Simulation summary

formula & symmetry & case & method & remark & result & observed \\
\hline
cubic Y2O3 & Ia-3 & - & r2SCAN meta-GGA & - & volume 14.9 Å³/atom & volume = 14.91 Å³/atom (diffraction) \\
Cu2GaAlO4 & P-3m1 & +3% biaxial strain in the (0001) plane & DFT (PBE) & - & lattice constant a 3.037 Å; lattice constant c 11.35 Å; density 5.271 g/cm³; mean distance to the nearest neighbour 1.902 Å; shortest distance from Cu to its first shell of neighbours 1.867 Å; longest distance from Cu to its first shell of neighbours 1.871 Å & - \\
CuF2 & Pbca & +1% uniaxial strain along [100], other dimensions held & r²SCAN+D3(BJ) & - & computed band gap 1.64 eV & - \\
Co$_{4}$NiSi$_{10}$ & I4/mmm & under biaxial strain of -2% in the (110) plane & DFT (PBEsol) & - & lattice constant a 3.773 Å; lattice constant c 26.09 Å; density 5.148 g/cm³; mean distance to the nearest neighbour 2.283 Å; shortest distance from Co to its first shell of neighbours 2.269 Å; longest distance from Co to its first shell of neighbours 2.307 Å & - \\
CoAuCu & P3m1 & at 10 GPa & DFT (PBE) & - & lattice constant a 2.692 Å; lattice constant c 12.64 Å; density 13.37 g/cm³; mean distance to the nearest neighbour 2.540 Å; shortest distance from Cu to its first shell of neighbours 2.465 Å; longest distance from Cu to its first shell of neighbours 2.703 Å & - \\
TiGePTe$_{2}$ & - & isolated sheet, +2% equibiaxial in-plane strain & DFT (PBEsol) & - & lowest optical phonon at the zone centre (negative if imaginary) 45.02 cm⁻¹ & - \\
rock-salt PbSe & Fm$\bar{3}$m & uniaxial strain ∥ [110]: +3% & GFN1-xTB (tight binding) & - & energy relative to the unstrained cell 4.751 meV/atom; uniaxial stress, positive in tension 1.984 GPa & - \\
PtCu$_{3}$Sn$_{4}$ & P2/m & under biaxial strain of -1% in the (010) plane & PET-OMat-S (machine-learned potential) & - & energy relative to the unstrained cell 1.423 meV/atom; mean in-plane stress, positive in tension -1.164 GPa & - \\
ZrSi$_{3}$O$_{8}$ & Cmmm & keeping the GeSi$_{3}$O$_{8}$ lattice & B3LYP & - & computed band gap 5.39 eV & - \\
Nb$_{8}$CN$_{7}$ & C2/m & uniaxial strain ∥ [100]: -1% & optB88-vdW & - & density of states within about 0.4 eV of the Fermi level 0.283 states/eV per atom & - \\
AlWCP & P3m1 & - & DFT (PBEsol) & - & density 7.027 g/cm³; mean distance to the nearest neighbour 2.103 Å; lattice constant a 3.584 Å; lattice constant c 5.393 Å; mean distance from the P site to its 4 nearest neighbours 2.334 Å & - \\
rock-salt LiCl & Fm$\bar{3}$m & - & r2SCAN meta-GGA & - & volume 16.5 Å³/atom & volume = 17.00 Å³/atom (diffraction) \\
ordered Na$_{2}$AuSb$_{0.5}$As$_{0.5}$ & Amm2 & - & PET-MAD-S 1.6 (machine-learned potential) & - & shear modulus (Hill average) 13.23 GPa; Young's modulus (Hill average) 33.93 GPa & - \\
YScInN$_{3}$ & I4mm & - & DFT (PBE) & - & volume 13.2 Å³/atom & - \\
ordered Ga$_{0.75}$Al$_{0.25}$As & Pmm2 & under biaxial strain of +1% in the (100) plane & GFN1-xTB (tight binding) & without LO-TO splitting & highest zone-center phonon 320 cm-1 & - \\
SnGeSi6 & P-42m & at 6 GPa & B3LYP & - & computed smallest direct gap 1.265 eV & - \\
KAlZr$_{2}$O$_{6}$ & Amm2 & - & r2SCAN meta-GGA & doubtful & hole mass (harmonic mean over directions) 2.504 m_e & - \\
La$_{2}$Ag$_{3}$Pd$_{3}$Al$_{4}$ & Amm2 & under biaxial strain of -2.4% in the (100) plane & DFT (PBE) & - & computed band gap 0.00 eV & - \\
Na$_{5}$MnO$_{4}$ & Pmn2$_{1}$ & FM & HSEsol & - & largest spin moment on one atom 3.608 μB & - \\
GeTiCSn & Pmm2 & on the lattice of GePbCSn & DFT (PBEsol) & - & magnetic moment 0.11 μB/atom & - \\
ordered InCl$_{0.75}$Br$_{0.25}$ & P4/mmm & - & PET-MAD-S 1.6 (machine-learned potential) & without LO-TO splitting & highest zone-center phonon 172 cm-1 & - \\
MoSe$_{2}$ & - & isolated sheet, uniaxial strain of +2% in the sheet plane, transverse to the shortest primitive vector & DFT (PBEsol) & - & energy relative to the unstrained cell 3.921 meV/atom; uniaxial stress, positive in tension 2.138 N/m & - \\
ordered OsSe$_{1.5}$Te$_{0.5}$ & P3m1 & - & PBE+D3(BJ) & - & formation energy 0.17 eV/atom & - \\
AlBP$_{2}$ & P$\bar{6}$m2 & - & PBE+D3(BJ) & - & density 2.117 g/cm³; mean distance to the nearest neighbour 2.097 Å; lattice constant a 3.631 Å; mean distance from the P site to its 3 nearest neighbours 2.097 Å & - \\
wurtzite GaBi & P63mc & - & revPBE & - & shear modulus (Hill average) 19.11 GPa; Young's modulus (Hill average) 48.20 GPa; elastic constant C11 61.80 GPa; elastic constant C12 23.21 GPa; elastic constant C13 15.86 GPa; elastic constant C33 68.93 GPa & - \\
Ca$_{2}$SbPO$_{6}$ & Fm$\bar{3}$m & P = 8 GPa & HSE06@PBE & - & computed smallest direct gap 4.166 eV & - \\
PtTa$_{4}$C$_{4}$Sn & P3m1 & - & MACE-MPA-0 (machine-learned potential) & without LO-TO splitting & highest zone-center phonon 490 cm-1 & - \\
FeCoPtNi & Pmm2 & uniaxial strain ∥ [010]: -0.8% & vdW-DF-C09 & - & computed band gap 0.00 eV & - \\
TaVSe$_{5}$ & I4mm & - & DFT (PBE) & - & density of states within about 0.2 eV of the Fermi level 0.688 states/eV per atom & - \\
Ba$_{3}$Al$_{2}$Pb$_{2}$ & Immm & - & vdW-DF-C09 & - & formation energy -0.54 eV/atom & - \\
Mn2NF & R-3m & - & DFT (PBE) & not the ground state & computed band gap 0.00 eV & - \\
HfTaSi$_{4}$ & F222 & - & PET-OMat-S (machine-learned potential) & - & formation energy -0.46 eV/atom & - \\